Simulation summary

Formula  Symmetry  Case  Theory  Remark  Computed bandgap energy [eV]  experiment
orthorhombic CsRb3Br4F4  Amm2  -  DD-RSH-CAM+SOC  -  5.89  -
orthorhombic HfNb2B4(010) surface  Immm  thickness t = 8.3 Å  HSE06  -  0.00  -
trigonal Mg2Ir3Sb(10-10) surface  P-3m1  thickness t = 11.5 Å  rev-vdW-DF2  -  0.00  -
trigonal Cu3Al(11-20) surface  P3m1  thickness t = 5.3 Å  HSE06  -  0.00  -
orthorhombic Pb2Cd6Se4TeS3  Fmm2  -  HSE06  -  1.70  -
monoclinic Co2Pt5Ni3(100) surface  C2/m  thickness t = 12.2 Å  r²SCAN  -  0.00  -
hexagonal HoFe3C2  P6/mmm  -  HSE06  -  0.00  -
hexagonal YbFe2(10-10) surface  P63/mmc  thickness t = 4.3 Å  HSE06  -  0.00  -
monoclinic germanium dioxide(001) surface  P21/c  thickness t = 7.0 Å  r²SCAN+rVV10  -  2.94  bulk GeO2 (rutile, P42/mnm): band gap = 4.6 eV (single crystal, spectroscopic ellipsometry)
CrPd4  I4/m  -  r²SCAN+rVV10  not the ground state  0.00  -
Sc2Pd2Ge  C2/c  (100) surface, 8.5 Å film  r²SCAN+D3(BJ)+SOC  -  0.00  -
tetragonal ZrMn2B2(100) surface  I4/mmm  thickness t = 11.8 Å  r²SCAN  -  0.00  -
hexagonal La2Rh3Zn  P63/mmc  -  HSE06  -  0.00  -
monoclinic Pd6AuSb2(010) surface  C2/m  thickness t = 4.1 Å  HSE06  -  0.00  -
monoclinic MgAu2F8  C2/m  -  LDA  -  1.58  -
cubic TaCo2Al(110) surface  Fm-3m  thickness t = 6.2 Å  HSE06  -  0.00  -